Simulation summary

| Compound | Symmetry | Case | Method | Remark | Mean atomic volume [Å^3/atom] | experiment |
|---|---|---|---|---|---|---|
| AlCuPt2W2 | #11 | (001)-plane biaxial strain: -1% | PBEsol | - | 14.4 | - |
| C14H14N4O4 | P-1 | - | r2SCAN+rVV10 | - | 9.0 | volume 9.93 Å³/atom (298 K, diffraction) |
| Y2NiZn | P21/m | - | r2SCAN | - | 21.6 | - |
| AgLuS2 | #109 | under an applied pressure of 3 GPa | PET-OMAD-S (machine-learned potential) | - | 18.9 | - |
| Pb3Si3Sn2 | #38 | - | AM05 | - | 31.5 | - |
| S4SnW | #8 | - | rVV10 | - | 21.9 | - |
| Pb3SnTe4 | C2/m | +0.5% biaxial strain in the (001) plane | PBEsol | - | 33.1 | - |
| Ag2O3SeSiSr | #1 | - | HSE06 | doubtful | 17.4 | - |